rutile MoO2: theory against experiment

Volume. Calculations give 12.19 Å³/atom with SevenNet-0 (machine-learned potential), 11.78 Å³/atom with LAK, 11.61 Å³/atom with PBE, 11.41 Å³/atom with mBEEF, 11.23 Å³/atom with PBEsol, 11.61 Å³/atom with MS-PBEl, 12.2 Å³/atom with CHGNet 0.3.0 (machine-learned potential), 11.41 Å³/atom with r²SCAN, 11.28 Å³/atom with HSE06, 11.46 Å³/atom with PBE+D3(BJ)-ATM, 11.38 Å³/atom with r2SCAN+D3(BJ), 11.41 Å³/atom with SCAN, 11.55 Å³/atom with TM and 10.46 Å³/atom with LDA. Measurements give 11.02 Å³/atom (diffraction).

Formation energy. Calculations give -2.067 eV/atom with r2SCAN+D3(BJ), -1.779 eV/atom with PBE, -2.345 eV/atom with LDA, -1.855 eV/atom with HSE06, -1.942 eV/atom with rev-vdW-DF2, -2.042 eV/atom with r²SCAN, -2.054 eV/atom with WC, -1.858 eV/atom with TPSS, -2.068 eV/atom with r2SCAN+U+rVV10, -2.052 eV/atom with r2SCAN+U and -1.838 eV/atom with PBEsol. Experiment gives -130 kcal/mol, or -1.879 eV/atom (formation enthalpy, tetragonal, TiO2 type, 298 K).

Lattice constant a. Calculations give 4.635 Å with r²SCAN, 4.619 Å with PBEsol, 4.67 Å with PBE, 4.851 Å with LDA and 4.627 Å with r2SCAN+D3(BJ). In the lab it is 4.847 Å (diffraction).

Lattice constant c. Calculations give 3.196 Å with PBE, 2.667 Å with LDA, 3.159 Å with PBEsol, 3.188 Å with r²SCAN and 3.191 Å with r2SCAN+D3(BJ). Experiment gives 2.814 Å (diffraction).